Calculated properties

compound, space group, system, method, result, expt.
CoMnO3, R3, with the lattice vectors of CoNbO3, GGA-PBEsol, softest optical mode frequency at q = 0 (negative if unstable) 114.4 cm⁻¹, -
FePd, I41/amd, +1% biaxial strain in the (001) plane, MEAM (force field), softest optical mode frequency at q = 0 (negative if unstable) 139.2 cm⁻¹, -
MgRhCuZn, Pmmm, -, HSE, softest optical mode frequency at q = 0 (negative if unstable) 143.3 cm⁻¹, -
ordered In0.2Ga0.8As, I-4m2, -, PET-OMat-S+D3(BJ) (machine-learned potential), softest optical mode frequency at q = 0 (negative if unstable) 44.31 cm⁻¹; mean κ_lat (T = 300 K) 15.56 W m-1 K-1; lattice thermal conductivity κ⊥ (normal to c) at 300 K 17.92 W m-1 K-1; average lattice thermal conductivity of the isotopically pure crystal at 300 K 15.70 W m-1 K-1, -
ordered Al0.5Ga0.5N, R3m, -, r²SCAN, softest optical mode frequency at q = 0 (negative if unstable) 117.8 cm⁻¹; average ε∞ 4.802; mean long-wavelength refractive index 2.191; double refraction (ne − no) -0.006, "Al0.5Ga0.5N (alloy, P63mc): electronic permittivity = 4.4 (film, in the basal plane, infrared ellipsometry)"
Pd5Au2Cu, I4/mmm, -, SevenNet-0 (machine-learned potential), softest optical mode frequency at q = 0 (negative if unstable) 43.97 cm⁻¹, -
LaCuO3, R-3c, -, MACE-MPA-0 (machine-learned potential), softest optical mode frequency at q = 0 (negative if unstable) 57.46 cm⁻¹, -
ordered Rb0.5Li0.5F, Cmcm, -, r²SCAN, softest optical mode frequency at q = 0 (negative if unstable) 80.07 cm⁻¹; average ε∞ 2.038; mean long-wavelength refractive index 1.427, -